DFT results

r2SCAN predicts that the (023) facet of MgMo2O5 (magnesium molybdenum oxide) [Cmcm, orthorhombic] has a work function Φ of 3.70 eV.

r2SCAN predicts that yttrium disulfide (YS2) [P21/c, monoclinic] has a density of 4.19 g cm⁻³, an E_hull (compound itself excluded from the hull) of 17 meV per atom and a crystal binding energy relative to isolated atoms of 5.33 eV/atom. In experiments on YS2 (phase not stated), the density is 4.35 g/cm³ (x-ray).

r2SCAN predicts that LaRhHg [P-62m] has a volume of 22.9 Å^3/atom.

r2SCAN+rVV10 predicts that kesterite Ag2ZnSnTe4 has a shear elastic modulus of 15 GPa and an E-modulus of 41 GPa.

r2SCAN gives FeBeB (iron beryllium boride) [Pnma, orthorhombic] a ΔEf of -0.25 eV/atom.

HSE06 predicts that NaCaCl3 (sodium calcium chloride) [R-3, rhombohedral] has a calculated electronic band gap of 6.91 eV.

HSE06 fit to orders predicts that Cu11Mn13O32 (copper manganese oxide) [R3, rhombohedral] (transition: Curie) has a mean-field TC from exchange constants fitted to HSE06 energies of magnetic configurations of 177 K, a HSE06 Weiss constant from a fit to ordered spin states of 45 K, a magnon bandwidth from HSE06 energy mapping of 58 meV and a HSE06 spin wave stiffness coefficient from exchange constants fitted to spin configurations of 60 meV Å².

r2SCAN+U+rVV10 gives Al2VO5 (aluminum vanadium oxide) [C2/c, monoclinic] a calculated min. direct gap of 1.69 eV.

r2SCAN+rVV10 gives P4O7Se(100) surface [P-1, triclinic] a surface formation energy of 0.13 J m-2.

HSE06 gives LiBrO4·3H2O [P63mc, hexagonal] a calculated min. direct gap of 5.63 eV and a calculated SOC-corrected band gap of 5.60 eV.

r2SCAN gives L10 iron palladium a max. atomic moment of 3.26 μ_B, a saturation magnetization of 1.49 T, a modulus of the electron spin polarization P(EF) of 59 % and a ferromagnetic stabilization energy relative to the lowest competing magnetic order of 88 meV per magnetic atom. In experiments on it, the ordered moment is 3.01 μB (for Fe, extrapolated from room temperature to 0 K, by neutron diffraction). In experiments on FePd (L1_0, P4/mmm), the saturation magnetisation is 1.382 T (298 K).

AFQMC on cohesion (against r2SCAN) predicts that Ga4GeSb2Se [I-42m] has a change in cohesive energy on going from DFT to auxiliary-field QMC of 0.15 eV/atom.

HSE06 gives Sr3AsP2 [P-62m, hexagonal] a calculated min. direct gap of 1.75 eV.

PBEsol predicts that the (311) facet of Y6Ga2N (yttrium gallium nitride) [Fm-3m, cubic] has a surface formation energy of 1.29 J m-2.

r2SCAN+DMFT at 600 K with a fixed double counting, paramagnetic gives LuMn5Al7 intermetallic [Imm2, orthorhombic] a DMFT bandgap Eg in the PM phase of 0.0 eV, a maximum DMFT instantaneous local moment √⟨m_z²⟩ of 2.68 μ_B and a maximum persistent local magnetic moment along one axis in the paramagnetic state (DMFT) of 1.98 μ_B.

r2SCAN predicts that BaSrYWO6 [P-1, triclinic] (remark: not an altermagnet) has a current spin polarization along the optimal direction of 0.00 %, a largest altermagnetic band splitting of 0.00 eV and an average altermagnetic (AM) splitting of opposite-spin bands of 0.000 eV.

r2SCAN gives Cu2Cd3P10 (copper cadmium phosphide) [R3m, rhombohedral] a magnetic moment per atom of 0.00 μB per atom.

r2SCAN predicts that Hf2InC MAX phase [P63/mmc] has a calculated electronic band gap of 0.00 eV. In the lab, it shows a band gap of 0 eV (211 MAX phase, a metal, no gap).

r2SCAN gives the (310) facet of Fe2Be intermetallic [I4/mcm, tetragonal] a work function Φ of 4.31 eV.

r2SCAN gives the (103) facet of CaNi4As3 (calcium nickel arsenide) [P4/mmm, tetragonal] (NM calculation) a surface formation energy of 0.68 J m-2.

r2SCAN gives ScRh2Sn2 intermetallic [Pmmn, orthorhombic] a ΔEf of -0.77 eV/atom.

derived from AFQMC on cohesion (with the RPA's size correction) gives GaSiO3 [P-31m] a correlation energy contribution to cohesion of 1.95 eV/atom.

r2SCAN+rVV10 predicts that LaPd5Sb [R-3] has a density of 10.25 g cm⁻³, an E_hull (compound itself excluded from the hull) of 20 meV per atom, a crystal binding energy relative to isolated atoms of 4.86 eV/atom and an electronic density of states at the Fermi level N(EF) of 0.31 per eV per atom.

r2SCAN+rVV10 gives TlCu(CO3)(OH) [P63/m, hexagonal] a shear elastic modulus of 18 GPa and an E-modulus of 47 GPa.